DFT results

ReRhCoSi (F-43m), on the lattice of MnRhCoSi by r²SCAN+rVV10 => density of states within about 0.2 eV of the Fermi level 0.829 states/eV per atom, mean Fermi velocity 2.836 10⁵ m/s, spin polarisation near the Fermi level -31.99 %, largest spin moment on one atom 1.793 μB
In2Bi3AgAu2 (C222, no. 21) by SevenNet-l3i5 (machine-learned potential) (remark: doubtful: it relaxed to a cell whose proportions differ from the given one's by over 8%; without LO-TO splitting) => top optical phonon 114 cm-1
AuRb2Cl (Cmcm, no. 63) by DFT-r2SCAN (remark: without LO-TO splitting) => top optical phonon 150 cm-1
TeSeO6 (R-3) by N12-SX => calculated smallest direct gap 2.710 eV
AuPt3Mg4Sb4 (P-43m, no. 215) by DFT-PBEsol => bulk modulus 95 GPa
Ni2Mn3 (Immm, no. 71) by DFT-HSE06 (remark: doubtful) => volume 14.6 Å³/atom
CdSbP (C2, no. 5) by DFT-r2SCAN => lowest optical phonon at the zone centre (negative if imaginary) 49.03 cm⁻¹
Cr2Sr3O6 (I4/mmm, no. 139) by DFT-HSE06 => energy of formation -2.59 eV/atom
Mo2Ti3Si2C7 (R3m, no. 160) by DFT-PBEsol => energy of formation 0.07 eV/atom
BaPdTe (I41md) by SOGGA11-X => calculated smallest direct gap 2.539 eV
AlGa2In2As5 (I-4m2, no. 119), biaxially strained by -1.6% in the (001) plane by PET-OMat-S (machine-learned potential) (remark: without LO-TO splitting) => top optical phonon 357 cm-1
hexagonal CdSe by GLLB-SC => calculated band gap 1.46 eV; vs lab value: band gap 1.74 eV (hexagonal)
Pb3HgSnTe5 (R3m) by DFT-r2SCAN => energy of formation -0.35 eV/atom
Sc2SeS (R-3m) by MS-PBEl => volume 19.4 Å³/atom
ZnBeTe2 (P-4m2, no. 115) by PBEsol on HSE06 bands + spin-orbit coupling => hole mobility at 300 K (mean over directions) 237.2 cm²/(V s), hole mobility at 300 K (in the basal plane) 256.4 cm²/(V s), hole mobility at 300 K (along c) 198.8 cm²/(V s), hole mobility at 300 K (along the stress) 198.8 cm²/(V s), hole mobility at 300 K (across the stress, on average) 256.4 cm²/(V s)
chalcopyrite InCuTe2 by DFT-PBEsol => lowest optical phonon at the zone centre (negative if imaginary) 48.06 cm⁻¹
RhTiP (P-62m, no. 189) by MACE-MPA-0 (machine-learned potential) => shear modulus (Hill average) 73.78 GPa, Young's modulus (Hill average) 194.1 GPa, elastic constant C11 252.2 GPa, elastic constant C12 107.2 GPa, elastic constant C13 142.7 GPa, elastic constant C33 303.8 GPa
NaLiCuPS4 (I-4) by HSEsol => mean electron mass 1.04 m_e
Pd3TeSe5 (R3, no. 146) by DFT-PBEsol => density of states within about 0.2 eV of the Fermi level 0.439 states/eV per atom
Cd4S3Se (I4/mmm), -1% uniaxial strain along [100] by MACE-MPA-0 (machine-learned potential) => volume 21.5 Å³/atom
As2S2Se (R-3m, no. 166), in the unit cell of Sb2S2Se by r²SCAN+D3(BJ) (remark: without LO-TO splitting) => top optical phonon 264 cm-1
WSe3 (Im-3) by GAM => energy of formation 0.31 eV/atom
Mg2Al2S2Se3 (P-3m1), -3% uniaxial strain along [1-100] by r²SCAN0 => calculated band gap 3.04 eV
orthorhombic CuSrO2, external pressure of 7.5 GPa by mTASK => calculated band gap 0.00 eV; vs lab value: CuSrO2 (Cmcm): optical gap 1.42 eV (roughly, for light polarised along the Cu–O chains, at 300 K, by optical absorption and photoreflectance, on a single crystal)
alpha-PtO2 (P-3m1, no. 164) by HSE06+D3 => lowest optical phonon at the zone centre (negative if imaginary) 543.9 cm⁻¹
W4Zn3CdS16 (P2, no. 3) by AM05 (remark: doubtful: it includes the strain energy of another functional's geometry) => energy of formation -0.44 eV/atom
NbW2 (Cmcm, no. 63), biaxially strained by -2.4% in the (100) plane by HISS+SOC => density of states within about 0.2 eV of the Fermi level 0.319 states/eV per atom, energy relative to the unstrained cell 30.74 meV/atom, mean in-plane stress, positive in tension -13.16 GPa
CdCaO2 (R-3m, no. 166) by DFT-PBEsol => mean electron mass 0.29 m_e
Si3C (P-4m2) by GFN1-xTB (tight binding) => volume 16.0 Å³/atom
Zn2RuGe (P63/mmc, no. 194) by SevenNet-l3i5 (machine-learned potential) (remark: doubtful: it relaxed to a cell whose proportions differ from the given one's by over 8%) => bulk modulus 136 GPa
Ge3Sn3S2Se4 (P-3m1, no. 164) by DFT-PBEsol => bulk modulus 61 GPa
Ag4CsRbP2 (I-4m2, no. 119) by DFT-PBEsol => elastic constant C33 101.3 GPa, elastic constant C44 1.30 GPa, highest zone-centre vibration of the computed cell 420.2 cm⁻¹, Poisson's ratio (Hill average) 0.430